DFT results

## Zn3SeTe2 (Cmc2_1), (001)-plane biaxial strain: +3%
PBE+D3 results
theoretical band-gap energy: 0.97 eV

## rock-salt CaS (Fm-3m)
PBE results
atomic volume: 23.4 Å³/atom
observed: volume = 23.03 Å³/atom (diffraction)

## OsCaBa2O6 (Fm-3m), at p = 3 GPa
PBE results
atomic volume: 14.7 Å³/atom
observed: OsCaBa2O6 (Fm-3m) at ambient pressure: volume = 14.60 Å³/atom (diffraction)

## Al2NiRu (P4/mmm)
MACE-MPA-0 (machine-learned potential) results
elastic constant C44: 100.7 GPa

## Mo3WS3Se5 (P3m1), strained +1.5% in shear between [0001] and [1-100]
r2SCAN results
directionally averaged hole effective mass (harmonic mean): 1.048 m_e

## GeSiO4 (P6_3mc)
r2SCAN+rVV10 results
formation enthalpy: -2.31 eV atom⁻¹

## BiFeLa2O6 (R-3)
PBE results
remark: not the ground state
incompressibility: 103 GPa

## Cu2ZnAuCe4 (Pmmm)
PBE results
theoretical band-gap energy: 0.00 eV

## Ta2InLuO8 (P2), (001)-plane biaxial strain: +3%
HSE06@PBE results
theoretical direct band gap: 5.424 eV

## MgSiPAs (R3m)
PET-MAD-S 1.6 (machine-learned potential) results
remark: without LO-TO splitting
maximum zone-center phonon frequency (no LO-TO splitting): 475 1/cm

## AgNaO (I4/mmm), I-4m2 before relaxation
SevenNet-l3i5 (machine-learned potential) results
atomic volume: 18.0 Å³/atom
observed: volume = 17.43 Å³/atom (diffraction)

## Ni2PtFe (P3m1)
PBE results
net spin moment: 1.12 μ_B/atom

## FeCo (R-3m)
EAM (force field) results
atomic volume: 11.3 Å³/atom
observed: FeCo (Pm-3m): volume = 11.66 Å³/atom (diffraction)

## HfSnSc2O6 (R-3), at p = 3 GPa
rSCAN results
electron band mass: 0.97 m_e

## SnSi3O8 (C2)
SevenNet-0 (machine-learned potential) results
lowest Γ-point phonon frequency excluding acoustic modes (imaginary reported as negative): 67.19 1/cm

## AlB2-type magnesium diboride
PBEsol results
atomic volume: 9.5 Å³/atom
observed: volume = 9.68 Å³/atom (diffraction)

## GeSi5 (P3m1), -1% biaxial strain in the (0001) plane
GFN1-xTB (tight binding) results
theoretical direct band gap: 0.953 eV

## MoW3O12 (I4mm), [001] axis strained uniaxially by -0.8%
MS2 results
remark: doubtful
directionally averaged hole effective mass (harmonic mean): 1.652 m_e

## Ti3TaS8 (P-3m1)
GFN1-xTB (tight binding) results
remark: doubtful: it relaxed to a cell whose proportions differ from the given one's by over 8%
incompressibility: 51 GPa

## V2CO (R-3m), (0001)-plane biaxial strain: +1%
MACE-MPA-0 (machine-learned potential) results
strain energy per atom: 1.959 meV per atom
average in-plane stress (tensile positive): 2.871 GPa

## Ti3ScC4 (Cmmm), (010) plane strained biaxially by +3%, remaining dimensions unchanged
PBEsol results
electronic density of states near the Fermi level (within about 0.2 eV): 0.286 states/eV per atom
strain energy per atom: 31.11 meV per atom
average in-plane stress (tensile positive): 15.07 GPa

## Re2NbTa (C2/m)
r2SCAN results
remark: doubtful: it includes the strain energy of another functional's geometry
formation enthalpy: -0.21 eV atom⁻¹

## boron monoarsenide (P6_3/mmc), (0001)-plane biaxial strain: -1.5%
GFN1-xTB (tight binding) results
atomic volume: 16.6 Å³/atom
observed: unstrained BAs (F-43m): volume = 13.63 Å³/atom (diffraction)

## CdEu (R-3m), fixed CaCd cell
PBEsol results
theoretical band-gap energy: 0.00 eV

## Ga7Te10 (R32), at p = 2 GPa
PBEsol results
directionally averaged hole effective mass (harmonic mean): 1.196 m_e

## NbW2CN2 (P-6m2), -2.4% biaxial strain in the (0001) plane
PET-OMAD-S (machine-learned potential) results
atomic volume: 10.0 Å³/atom

## MgCoPCl (I-4m2)
WC results
remark: not the ground state
net spin moment: 0.51 μ_B/atom

## zinc thioindate (P6_3mc), -3% strain along the [1-100] axis, no transverse cell relaxation
HSE06+D3(BJ)-ATM results
theoretical band-gap energy: 1.01 eV
observed: unstrained ZnIn2S4 (hexagonal layered, P63mc): band gap = 2.29 eV (powder, UV-Vis diffuse reflectance)

## Pt4Zn3Si3 (P2/m)
PET-OMAD-S (machine-learned potential) results
remark: without LO-TO splitting
maximum zone-center phonon frequency (no LO-TO splitting): 387 1/cm

## Nb2TaTiN4 (P3m1), (0001)-plane biaxial strain: +1.5%
LDA results
electronic density of states near the Fermi level (within about 0.2 eV): 0.296 states/eV per atom

## AlInCdO4 (R3m)
PBE results
directionally averaged hole effective mass (harmonic mean): 2.899 m_e
Hill shear modulus: 39.57 GPa
Young's modulus E in the Hill approximation: 108.9 GPa
elastic constant C11: 199.7 GPa
elastic constant C12: 106.1 GPa

## Cu3CdS3Se (Amm2)
PBE+D3(BJ) results
remark: doubtful: it includes the strain energy of another functional's geometry
formation enthalpy: -0.22 eV atom⁻¹